Computed values

## B2 FeCo
PBEsol, at 300 K with vibrations results
vibrationally corrected PBEsol equilibrium volume at room temperature: 11.08 Å³/atom
experiment: volume 11.66 Å³/atom (diffraction)